Simulation summary

NaTl-type LiZn [Fd-3m] by PET-OMat-S (machine-learned potential) -> mean atomic volume 15 Å³ per atom; vs experimental value: volume = 15.14 Å³/atom (diffraction)
hexagonal CuS by DFT-PBEsol -> density of states within about 0.4 eV of the Fermi energy 0.318 states/eV per atom
hexagonal close-packed Pd, (10-10) surface, 9.6 Å film by revPBE -> surface energy γ 1.1 J/m^2; vs experimental value: Pd (fcc, Fm-3m): mean surface energy = 2.1 J/m²
Ag2CuSn [No. 31], (100) surface, 9.5 Å film by DFT-r2SCAN -> density of states within about 0.2 eV of the Fermi energy 0.238 states/eV per atom
CoNiSi2 [No. 31], zinc-for-nickel substitution (Zn_Ni), 12.5% Zn by DFT-PBEsol -> cell length a 3.189 Å, lattice constant b 5.168 Å, cell length c 5.703 Å, ⟨d_NN⟩ (dopant site, 10-fold coordination) 2.516 Å, change in average atomic volume 1.393 %
CdI2-type PtSe2 by DFT (LDA) -> density of states within about 0.2 eV of the Fermi energy 0.252 states/eV per atom, average v_F 4.813 10⁵ m/s
ordered In0.5Ga0.5N [No. 156], neutral missing nitrogen atom (v_N) (next to 1 Ga and 3 In), 36-atom cell by DFT (LDA) -> mean radial displacement of the defect's first coordination shell (positive outward) -0.090 Å, maximum atomic displacement in the host lattice 0.173 Å
CsCuO [No. 63], (100) surface, 11.8 Å film by DFT-PBEsol -> average nearest-neighbor distance 2.182 Å, slab thickness between the outermost nuclei 8.943 Å, minimum interatomic distance 1.818 Å
NiAs2, (001) film, about 9 Å thick, with Pd for the outermost Ni by DFT-PBE -> workfunction 4.6 eV
Pt4Se3STe4, sheet by HSE06@PBE -> calculated bandgap energy 1.4 eV
AlBN2 [No. 8] by DFT-PBE (remark: doubtful: it includes the strain energy of another functional's geometry) -> enthalpy of formation -1.0 eV per atom
Mg2Cd2HgTe5 [No. 160], antimony-for-cadmium substitution (Sb_Cd) (site 1 of 2), 16.7% Sb by DFT-PBEsol (remark: doubtful: the moment doesn't fit the electron count, so bands are partly filled on this k-mesh) -> net spin magnetization integrated over the cell 0.556 μ_B, largest atomic spin magnetic moment 0.119 μ_B